Computed values

Compound, Symmetry, System, Method, Result, observed
ThFe3Ni2, "P6/mmm, no. 191", -, r2SCAN, ρ_calc 9.63 g/cm3; signed distance to the hull of all other phases (positive above) 90 meV per atom; cohesive energy 4.99 eV atom⁻¹; total DOS at the Fermi energy 0.83 per eV per atom, -
Rb2KVCl5, P4/mmm, temperature: 300, "PET-OMat, anharmonic (SCPH), static frequency at 300 K (on a structure that the potential relaxed and DFT didn't)", static SCPH frequency of the lowest zone-center optical mode at room temperature using an MLIP 39 cm^-1, -
cubic Na3PSe4, -, -, PBE, mean atomic volume 25 A^3/atom, -
Sc2O, "R-3m, no. 166", -, r2SCAN, E_f -2.0 eV atom⁻¹, -
rhombohedral PbNb2O6, "R3m, no. 160", -, HSE06, calculated minimum direct energy gap 4.15 eV; calculated band gap including spin-orbit coupling 4.07 eV; ρ_calc 6.50 g/cm3; signed distance to the hull of all other phases (positive above) -6 meV per atom, density 6.48 g/cm³ (changbaiite)
Rb2MnVF6, "Fm-3m, no. 225", -, r²SCAN+U, mean atomic volume 15 A^3/atom, -
TiRuP, "Pnma, no. 62", -, r²SCAN+rVV10, net magnetization 0.0 μB/atom, -
CuZrCl6, "C2, no. 5", -, r2SCAN, largest atom-resolved magnetic moment 0.58 Bohr magnetons; μ_0M_s 0.00 T; min(E_non-FM) − E_FM -1 meV per magnetic atom, -
Ag3Ga, "P6_3/mmc, no. 194", -, r2SCAN, elastic shear modulus 18 GPa; Young's modulus (Y) 52 GPa, -
Ba2CrRuO6, "P6_3mc, no. 186", -, PBE+U, E_f -2.4 eV atom⁻¹, -
PrPt2, Fd-3m, -, PBE, mean atomic volume 20 A^3/atom, volume 19.09 Å³/atom (diffraction)
Rb2O, P21/c, -, HSE06, calculated minimum direct energy gap 2.46 eV, -